DFT results

formula; symmetry; system; lab value; theory; remark; result
MoMnP; Pnma; -; -; DFT-r2SCAN; -; "largest site-resolved magnetic moment 2.31 μ_B; magnetisation μ_0M 0.00 T; absolute DOS spin polarization at E_F 0.0 %; E(lowest non-FM order) − E(FM) -78.1 meV per magnetic atom"
Li4BeGeSi2; P3m1; -; -; DFT-r2SCAN; -; "density 2.21 g/cm³; cohesive energy 3.07 eV/atom; density of states at the Fermi level 0.122 per eV per atom"
Hg3GaOF7; P3m1; -; -; an optimally tuned hybrid (PBE-based, with a spin-orbit correction); -; offset of the lowest direct gap above the band gap, calculated with the optimally tuned hybrid 0.03 eV
TiPd3; I4/mmm; -; -; DFT-r2SCAN; -; "phonon-limited resistivity along the most conductive direction at 300 K 8.43 uOhm cm; resistivity anisotropy ρ_max/ρ_min 4.21; Ziman resistivity ρ_e-ph at T = 77 K (r²SCAN) 1.60 uOhm cm; r2SCAN phonon-limited TCR at 300 K 0.366 % per K; Drude momentum relaxation time at T = 300 K calculated with r²SCAN 38.9 fs; ħω_p (r²SCAN) 3.34 eV"
Na2PdS2; Cmc2_1; -; -; r2SCAN, of the electrons alone; -; birefringence 0.909
SbSeBr; Pnma; -; -; an independent-particle absorption spectrum (r2SCAN+rVV10, shifted to HSE06's gap); -; "birefringence Δn at 589 nm 0.536; refractive index at a wavelength of 589 nm 3.46; computed absorption onset relative to the band gap 0.37 eV"
TlBiMo2O8; Pccm; -; -; DFT-r2SCAN; -; net magnetization 0.00 μB/atom
Sr2CuZnSi2; P-6m2; -; -; DFT-PBEsol; -; V/N 22.6 Å^3/atom
cubic calcium zirconium hexafluoride; Fm-3m; -; highest zone-centre phonon = 637 cm⁻¹ (powder, 295 K, micro-Raman); r2SCAN+rVV10; without LO-TO splitting; maximum zone-center phonon frequency (no LO-TO splitting) 635 1/cm
TiWC2; P6_3/mmc; -; -; phonons alone in PBEsol, at 300 K; -; electron mean free path at 300 K 20.5 nm
Sb4Te2Se; R-3m; temperature: 300, doping: 20; -; a constant relaxation time in r2SCAN with spin-orbit coupling; -; "constant-relaxation-time thermoelectric power for 10²⁰ electrons/cm³ at 300 K -152 μV/K; CRTA Seebeck coefficient α at a p-type carrier density of 10²⁰ cm⁻³ and 300 K 57 μV/K"
cubic boron monophosphide; -; -; density = 2.9 g/cm³ (cubic, 298 K), cohesive energy = 5.2 eV per atom (zincblende); DFT-r2SCAN; -; "density 2.97 g/cm³; energy above the lowest-energy combination of other phases -294 meV atom⁻¹; cohesive energy 5.27 eV/atom"